First-principles data

r²SCAN+rVV10 run on VCr₂Pt₈ (Immm, no. 71), (001) slab, 11.5-Å-thick slab (remark: doubtful: it includes the strain energy of another functional's geometry) finished: surface formation energy = 2.43 J m-2
EAM (force field) run on W₂Cu₃Pt₉Ni₂ (Fmm2, no. 42) finished: speed of sound (shear waves, polycrystal) = 1.722 km s⁻¹, Debye temperature from elastic constants = 240.2 K
HSE06 run on MgZn₃S₄ (P4̄3m, no. 215), Cu on the Zn site, 1 in every 12 substituted finished: calculated largest gap near E_F = 3.130 eV, calculated energy gap between occupied and unoccupied states = 0.000 eV [measured: Zn0.75Mg0.25S (alloy, P63mc): band gap 3.95 eV (film, 300 K, optical transmission)]
PBEsol run on CoAlCl₆, neutral Cl-site vacancy in a sheet, 32-atom supercell (remark: doubtful) finished: ionisation energy = 5.59 eV
r²SCAN+D4 run on CdZn₂O₃ (Cc, no. 9), (010) slab, 15.1-Å-thick slab finished: electron affinity (EA) = 4.86 eV
PBEsol run on Ba₃CaMg (Cmcm, no. 63) finished: electronic DOS in a window of about ±0.4 eV centered on the Fermi energy = 1.417 states/eV per atom
r2SCAN run on Sn3CuO4, sheet finished: electronic DOS in a window of about ±0.4 eV centered on the Fermi energy = 0.112 states/eV per atom
PBEsol run on Ti2AlO5 (Cmcm), (001) surface, 19.3 Å film finished: electronic DOS in a window of about ±0.2 eV centered on the Fermi energy = 0.541 states/eV per atom
HSE06 run on InGa5As6 (P-4m2), Zn substituting for Ga (site 3 of 3), 1 in 20 finished: calculated largest gap near E_F = 0.901 eV, calculated energy gap between occupied and unoccupied states = 0.000 eV
r2SCAN run on Cs2TcBr6, (110) film, about 11 Å thick (on the ordered crystal's own axes) finished: electronic DOS in a window of about ±0.2 eV centered on the Fermi energy = 1.533 states/eV per atom
PBEsol run on Ti₂FePtSb₂ (I4̄2d, no. 122), (110) slab, 8.5-Å-thick slab finished: calculated minimum direct band gap = 0.215 eV
r²SCAN+SOC run on CaMg2Ir (Cmcm), (010) surface, 10.2 Å film finished: work function φ = 2.55 eV
mBEEF run on TiPtAl₅ (P4/mmm, no. 123), Ge on the Al site (12-fold site), 1 in every 20 substituted finished: electronic DOS in a window of about ±0.4 eV centered on the Fermi energy = 0.456 states/eV per atom
rVV10 run on alpha-zirconium nitride chloride finished: calculated minimum direct band gap = 1.869 eV [measured: ZrNCl (R-3m): smallest direct gap 3.4 eV (at an unstated temperature, by optical absorption)]
PBEsol run on MgZrIrAl (F4̄3m, no. 216) finished: elastic constant C44 = 101.7 GPa, Poisson's ratio (Hill) = 0.312, polycrystalline longitudinal sound velocity = 5.279 km s⁻¹, speed of sound (shear waves, polycrystal) = 2.761 km s⁻¹, Debye temperature from elastic constants = 362.3 K
PET-OMat-S (machine-learned potential) run on Nb₃S₄ (P6₃/m, no. 176), P on the S site (6-fold site), 1 in every 16 substituted finished: substitution energy = 0.39 eV